{"compound": "tetragonal ordered Ta0.5Nb0.5Al3", "space_group": "P4/mmm", "method": "r2SCAN, from the Fermi surface", "mean plasma frequency [eV]": 1.71}
{"compound": "monoclinic C2 N3 Ti8", "space_group": "C2/m", "method": "DFT-r2SCAN", "surface energy of the lowest termination of the easiest face [J/m²]": 1.97, "work function of the lowest termination of the easiest face [eV]": 3.61}
{"compound": "monoclinic Be1 P2", "space_group": "C2/c", "system": "Si substituting for P (SiP)", "method": "the study of a defect (r2SCAN, against HSE06's band edges)", "defect's formation energy in mid-gap, under the growth that favours it [eV]": 1.76}
{"compound": "trigonal I2 Mg1 O6", "space_group": "P3", "method": "r2SCAN+rVV10", "formation energy [eV per atom]": -1.02}
{"compound": "rhombohedral ordered ZnTe0.25Se0.75", "space_group": "R3m", "system": "Cl substituting for Se (ClSe)", "method": "a hydrogen-like model (on r2SCAN+rVV10's band mass)", "remark": "a hydrogen-like estimate", "defect's donor level by HSE06, below the conduction-band bottom [eV]": 0.02, "defect's deepest level by HSE06, from the nearer band edge [eV]": 0.02}
{"compound": "monoclinic La3 O10 U2", "space_group": "C2/m", "method": "DFT-HSE06", "computed least direct gap [eV]": 2.59, "density [g/cm³]": 8.30, "energy above competing phases [meV/atom]": 20}
{"compound": "tetragonal Bi1 In4 Te2(1 0 3) surface", "space_group": "I41/amd", "method": "DFT-r2SCAN", "adsorption energy of whole H2O in r2SCAN [eV]": -0.41}
{"compound": "rhombohedral N2 Y1 Zr1", "space_group": "R-3m", "system": "dilute Re impurity", "method": "DFT-r2SCAN", "heat of solution of Re [eV]": 2.31, "heat of solution of Re at saturation [eV]": 2.31, "change of volume by one atom of Re [Å³]": -5.7}
{"compound": "monoclinic Hf4 N8 Sc3", "space_group": "C2/m", "method": "DFT-r2SCAN", "remark": "100% if the elements aren't told apart", "share of the equilibrium shape on its main form of face [%]": 34}
{"compound": "trigonal Li2 O9 Ti4(10-14) surface", "space_group": "P-3c1", "method": "DFT-r2SCAN", "surface energy [J/m²]": 0.99}
{"compound": "trigonal Cs3 O6 Te2 Tl1", "space_group": "P-3", "method": "DFT-HSE06", "computed band gap [eV]": 3.69}
{"compound": "Ti6Rh7Al16", "space_group": "Fm-3m", "system": "(111) surface", "method": "RPBE", "adsorption energy of H by RPBE [eV]": -1.268}
{"compound": "orthorhombic Mo7 O48 Ru1 Sc16", "space_group": "Fmmm", "method": "DFT-r2SCAN", "remark": "the magnetic order is undecided", "largest atomic moment [μB]": 1.09, "magnetisation [T]": 0.03, "lead of parallel spins over the best other order [meV per magnetic atom]": 0.0}
{"compound": "rhombohedral C2 Cr1 Ti1", "space_group": "R-3m", "method": "r2SCAN+rVV10", "remark": "the magnetic order is undecided", "magnetic moment [μB per atom]": 0.00}
{"compound": "Bi2Si2O7", "space_group": "C2/m", "method": "DFT-HSE06", "computed band gap [eV]": 3.48}
{"compound": "monoclinic Cs3 Ga1 O3", "space_group": "C2/m", "method": "DFT-PBEsol", "formation energy [eV per atom]": -1.59}
{"compound": "monoclinic Bi5 Ir2 O12", "space_group": "C2/m", "system": "compare: mixture", "method": "BEEF-vdW against the same mixture relaxed again", "energy in BEEF-vdW above the mixture of its competing phases [meV per atom]": 20}
{"compound": "orthorhombic Pt2 Sr5 Zn5", "space_group": "Cmcm", "method": "DFT-r2SCAN", "density [g/cm³]": 6.02, "energy above competing phases [meV/atom]": 11, "cohesive energy [eV/atom]": 2.81, "states at Fermi level [per eV per atom]": 0.52}
{"compound": "hexagonal ordered Hf0.5Ti0.5B2", "space_group": "P6/mmm", "method": "DFT-r2SCAN", "shear modulus [GPa]": 259, "Young's modulus [GPa]": 582}
{"compound": "triclinic La1 O48 Sc7 Sr16 W8", "space_group": "P-1", "method": "r2SCAN+U", "shear modulus [GPa]": 67, "Young's modulus [GPa]": 177}
{"compound": "tetragonal Hf1 N1 Ta2", "space_group": "P4/nmm", "system": "temperature: 1600", "method": "PET-MAD, by classical dynamics", "mean linear thermal expansion from 300 K to 1600 K in dynamics under a universal potential [10⁻⁶/K]": 8.2}
{"compound": "Sc3VO6", "space_group": "Ia-3", "method": "DFT-HSE06", "computed least direct gap [eV]": 3.17}
{"compound": "ThCu4Ag", "space_group": "F-43m", "method": "DFT-r2SCAN", "bulk modulus [GPa]": 126}
{"compound": "CdZnPb2As4", "space_group": "I-4", "method": "r2SCAN+rVV10", "density [g/cm³]": 6.65, "energy above competing phases [meV/atom]": 104, "cohesive energy [eV/atom]": 2.74, "states at Fermi level [per eV per atom]": 0.02}
{"compound": "ZnGaSnSb3", "space_group": "Imm2", "system": "(001) surface", "method": "the study of adsorption in HSE06+D4 (starting from r2SCAN's structures)", "remark": "on one of two sides that nearly tie; at this coverage", "adsorption energy of H by HSE06+D4 [eV]": 1.00, "adsorption energy of H less that of N by HSE06+D4 [eV]": -0.72}
{"compound": "orthorhombic Cu1 Ga1 Se1 Te1", "space_group": "I212121", "system": "Pd substituting for Cu (PdCu)", "method": "the study of a defect (r2SCAN+rVV10, against HSE06's band edges)", "defect's formation energy in mid-gap, under the growth that favours it [eV]": 1.19}
{"compound": "caledonite (Pb5Cu2(CO3)(SO4)3(OH)6)", "experimental value": "volume 12.39 Å³/atom (diffraction)", "method": "DFT-r2SCAN", "volume [Å³ per atom]": 12.6}
{"compound": "YCr(BO3)2", "space_group": "R-3", "method": "r2SCAN+rVV10", "volume [Å³ per atom]": 10.1}
{"compound": "triclinic Ca12 Fe8 O48 Si4 Sn1 Zr7", "space_group": "P-1", "method": "r2SCAN+U", "largest atomic moment [μB]": 3.78, "magnetisation [T]": 0.00, "lead of parallel spins over the best other order [meV per magnetic atom]": -14}
{"compound": "rhombohedral Cl6 Li2 Tc1", "space_group": "R-3", "method": "r2SCAN+rVV10", "magnetic moment [μB per atom]": 0.00}
{"compound": "Cs2SiCl6", "space_group": "Fm-3m", "method": "r2SCAN+rVV10", "computed band gap [eV]": 3.71}
{"compound": "cubic Ti1 Zn1(1 1 1) surface", "space_group": "Fd-3m", "method": "DFT-r2SCAN", "work function [eV]": 4.20}